B2 TiNi (Pm-3m): calculated and measured properties

Density. Calculations give 6.491 g/cm³ with DFT (PBE), 6.63 g/cm³ with DFT (r2SCAN) and 6.764 g/cm³ with DFT (PBEsol). In the lab it is 6.5 g/cm³ (β) and 6.45 g/cm³ (austenite, typical value for wire).

Lattice constant a. Calculations give 3.019 Å with BEEF-vdW, 3.019 Å with rVV10, 2.989 Å with DFT (r2SCAN), 2.95 Å with revPBE+D3, 3.045 Å with BLYP, 2.969 Å with DFT (PBEsol), 2.969 Å with HSE06+D3, 2.987 Å with MS2, 3 Å with optB88-vdW, 2.975 Å with vdW-DF-cx, 2.976 Å with OFR2, 2.938 Å with DFT (LDA), 3.01 Å with DFT (PBE) and 2.97 Å with r2SCAN+D3. In the lab it is 3.015 Å and 3.01 Å (CsCl type).

Bulk modulus. Calculations give 174 GPa with PBE+D3, 154 GPa with hybrid DFT (HSE06), 191 GPa with DFT (LDA), 155 GPa with BEEF-vdW, 152 GPa with revPBE, 180 GPa with revTPSS, 141 GPa with vdW-DF2, 167 GPa with MS2, 169 GPa with rev-vdW-DF2, 175 GPa with DFT (r2SCAN), 166 GPa with optB88-vdW, 159.9 GPa with DFT (PBE), 129.6 GPa with EAM (force field) and 174.9 GPa with DFT (PBEsol). Experiment gives 140 GPa (B2).

Poisson's ratio. Calculations give 0.416 with PBE+D3, 0.425 with optB86b-vdW, 0.425 with vdW-DF2, 0.407 with r2SCAN+D4, 0.351 with EAM (force field), 0.401 with PET-OMat-S (machine-learned potential), 0.412 with DFT (PBE), 0.273 with hybrid DFT (HSE06), 0.438 with DFT (LDA), 0.419 with AM05, 0.407 with DFT (r2SCAN), 0.42 with DFT (PBEsol), 0.406 with revPBE and 0.404 with RPBE. Experiment gives 0.33 (austenite, typical value for wire).

Formation energy. Calculations give -0.325 eV/atom with MS2, -0.357 eV/atom with OFR2, -0.413 eV/atom with hybrid DFT (HSE06), -0.362 eV/atom with DFT (PBEsol), -0.35 eV/atom with BEEF-vdW, -0.359 eV/atom with DFT (PBE), -0.352 eV/atom with MACE-MPA-0 (a learned potential that was trained on PBE), at its own relaxed structure and not DFT's, -0.381 eV/atom with mBEEF, -0.352 eV/atom with revPBE, -0.366 eV/atom with vdW-DF-cx, -0.369 eV/atom with PBE+D3, -0.35 eV/atom with BEEF-vdW, with its ensemble's spread, -0.376 eV/atom with DFT (LDA) and -0.329 eV/atom with DFT (r2SCAN). In the lab it is -15.9 kcal/mol, or -0.345 eV/atom (formation enthalpy, CsCl type, 298 K), -67 kJ/mol, or -0.347 eV/atom (formation enthalpy, B2) and -68 kJ/mol, or -0.35 eV/atom (formation enthalpy, B2).

C12. Calculations give 160 GPa with optB88-vdW, 118 GPa with r2SCANh, 169 GPa with revTPSS, 139 GPa with BLYP, 120 GPa with hybrid DFT (HSE06), 153 GPa with rVV10, 186 GPa with DFT (LDA), 164 GPa with OFR2, 134.7 GPa with MACE-MPA-0 (machine-learned potential), 165.5 GPa with DFT (PBEsol), 165 GPa with vdW-DF3-opt2, 160 GPa with DFT (r2SCAN), 151 GPa with DFT (PBE) and 167 GPa with AM05. Experiment gives 150 GPa (B2).

Young's modulus. Calculations give 63 GPa with vdW-DF2, 83.1 GPa with rVV10, 80 GPa with vdW-DF-cx, 150.5 GPa with MEAM (force field), 116 GPa with EAM (force field), 96.9 GPa with OFR2, 84.6 GPa with DFT (PBE), 99.5 GPa with r2SCAN+rVV10, 97.9 GPa with r2SCAN+D4, 85.4 GPa with RPBE, 85.2 GPa with DFT (PBEsol), 210 GPa with hybrid DFT (HSE06), 97.1 GPa with DFT (r2SCAN) and 70.8 GPa with DFT (LDA). In the lab it is 83 GPa (austenite).

Band gap. Calculations give 0.00 eV with PW91, 0.00 eV with LAK, 0.00 eV with LDA+SOC, 0.00 eV with RPBE, 0.00 eV with DFT (LDA), 0.00 eV with DFT (PBEsol), 0.00 eV with hybrid DFT (HSE06), 0.00 eV with DFT (r2SCAN), 0.00 eV with WC, 0.00 eV with PBEsol+DMFT, 0.00 eV with GW (G0W0 from PBEsol), 0.00 eV with revPBE, 0.00 eV with DFT (PBE) and 0.00 eV with AM05. Measurements give 0 eV (austenite, metallic, no gap).

C11. Calculations give 191.3 GPa with DFT (PBEsol), 204 GPa with DFT (r2SCAN), 222 GPa with hybrid DFT (HSE06), 180 GPa with rVV10, 193 GPa with MS2, 179 GPa with PET-OMat-S (machine-learned potential), 245 GPa with r2SCAN0, 172 GPa with revPBE, 180 GPa with DFT (PBE), 195 GPa with revPBE+D3, 236 GPa with r2SCANh, 201 GPa with DFT (LDA), 208 GPa with r2SCAN+rVV10 and 186 GPa with optB86b-vdW. In the lab it is 180 GPa (B2).

C44. Calculations give 46.24 GPa with MACE-MPA-0 (machine-learned potential), 114 GPa with hybrid DFT (HSE06), 53.19 GPa with PET-OMAD-S (machine-learned potential), 130 GPa with r2SCAN0, 48.7 GPa with DFT (PBE), 47.1 GPa with RPBE, 53.3 GPa with AM05, 48.9 GPa with r2SCAN+rVV10, 47.2 GPa with DFT (r2SCAN), 47.8 GPa with vdW-DF3-opt2, 52.2 GPa with DFT (LDA), 52.4 GPa with DFT (PBEsol), 69.9 GPa with MS2 and 48.2 GPa with BEEF-vdW. Measurements give 40 GPa (B2).